Computed values

CrFe4Cu in F-43m
functional: r2SCAN+rVV10
formation energy: 0.45 eV/atom

CuLaSr2 in P4mm
functional: DFT (PBEsol)
remark: doubtful
mean Fermi velocity: 2.100 10⁵ m/s

ditantalum pentoxide in C2/m, (100) in-plane biaxial strain of -1%
functional: SevenNet-0 (machine-learned potential)
remark: doubtful: it relaxed to a cell whose proportions differ from the given one's by over 8%
volume: 18.6 Å³/atom
experimental value: unstrained Ta2O5 (Pmmm): volume = 12.73 Å³/atom (diffraction)

In3AlAs3Sb in Pm
functional: DFT-LDA
elastic Debye temperature: 251.2 K

AgC4InN4 in P-43m, under 1.5 GPa pressure
functional: PET-OMAD-S (machine-learned potential)
volume: 24.4 Å³/atom

Rb2KTcO4 in I-4, at 7.5 GPa
functional: DFT (PBEsol)
volume: 16.6 Å³/atom

VWSb4 in Cm
functional: r2SCAN meta-GGA
formation energy: 0.08 eV/atom

As3In4P in Cm
functional: DFT (PBEsol)
volume: 27.5 Å³/atom

LiFeBr4 in I-4
functional: r2SCAN0
magnetic moment: 0.83 μB/atom

NaNbSe3 in R-3
functional: r2SCAN meta-GGA
remark: without LO-TO splitting
highest zone-center phonon: 274 cm-1

InNiF6 in R-3, +3% uniaxial strain along [0001], other dimensions held
functional: PET-OMat-S (machine-learned potential)
remark: without LO-TO splitting
highest zone-center phonon: 608 cm-1

Zr2InZn6 in P6/mmm
functional: PET-OMAD-S (machine-learned potential)
remark: without LO-TO splitting
highest zone-center phonon: 209 cm-1

AlInSe2 in Cc
functional: DFT (PBEsol)
hole mass (harmonic mean over directions): 0.509 m_e
shear modulus (Hill average): 14.66 GPa
Young's modulus (Hill average): 37.09 GPa
Poisson's ratio (Hill average): 0.265
longitudinal speed of sound in a polycrystal: 3.085 km/s

Ag3NbS3Se in R3m
functional: r2SCAN meta-GGA
density: 4.358 g/cm³
mean distance to the nearest neighbour: 2.424 Å
lattice constant a: 8.709 Å
lattice constant c: 10.30 Å
mean distance from the Nb site to its 4 nearest neighbours: 2.373 Å

Ga2Ir3Zn in P4/mmm
functional: DFT (PBEsol)
resistivity at 300 K: 4.0 μΩ cm

AuPS2 in Cm
functional: rVV10
formation energy: -0.18 eV/atom

Bi4GaIn3 in I-42m
functional: SOGGA11
volume: 36.7 Å³/atom

Fe2MnNi in I4/mmm, biaxially strained by +2% in the (001) plane, cell otherwise fixed
functional: PET-OMat-S (machine-learned potential)
lowest optical phonon at the zone centre (negative if imaginary): 184.5 cm⁻¹

Sn2CuIn in P4/mmm
functional: DFT-LDA
formation energy: 0.22 eV/atom

In3GaAl2As6 in P-4m2
functional: PET-OMAD-S+D3(BJ) (machine-learned potential)
formation energy: -0.21 eV/atom

AlCu2Hf in P6_3/mmc, lattice fixed to that of TiCu2Al
functional: DFT (PBEsol)
resistivity from phonons at 300 K (in the basal plane): 19.79 μΩ cm
resistivity from phonons at 300 K (along c): 15.41 μΩ cm
electron-phonon coupling constant λ: 0.216
electrons' mean free path at 300 K: 11.16 nm

magnesium monoxide, uniaxially strained by +2% along [001]
functional: r2SCAN meta-GGA
energy relative to the unstrained cell: 2.646 meV/atom
uniaxial stress, positive in tension: 4.902 GPa

AgPd3 in Pmm2
functional: MS-PBEl
volume: 15.3 Å³/atom

Pd3Pt in I4/mmm
functional: PET-OMAD-S (machine-learned potential)
volume: 14.6 Å³/atom

GaSSeTl in C2/m, uniaxially strained by -3% along [100]
functional: DD-r2SCANH
theoretical band gap: 0.92 eV

C2N3Nb6O in Cm, (001) in-plane biaxial strain of +1.2%
functional: r2SCAN meta-GGA
lowest optical phonon at the zone centre (negative if imaginary): 180.6 cm⁻¹

Ag2HgGeS2TeSe in P1
functional: HSE06 hybrid DFT
electron effective mass: 0.10 m_e

Cu4Zn5 in I4/mmm, under 12 GPa pressure
functional: DFT (PBEsol)
remark: without LO-TO splitting
highest zone-center phonon: 239 cm-1

At2ErH in P6_3/mmc
functional: rVV10
volume: 28.5 Å³/atom

BaSb2O4 in R-3m
functional: SevenNet-0+D3(BJ) (machine-learned potential)
volume: 19.5 Å³/atom

manganese(II) metasilicate in R-3, (0001) in-plane biaxial strain of +1.6%
functional: MACE-MPA-0 (machine-learned potential)
energy relative to the unstrained cell: 6.973 meV/atom
mean in-plane stress, positive in tension: 6.931 GPa

Cd6Te7Zn in R3m
functional: r2SCAN meta-GGA
volume: 34.3 Å³/atom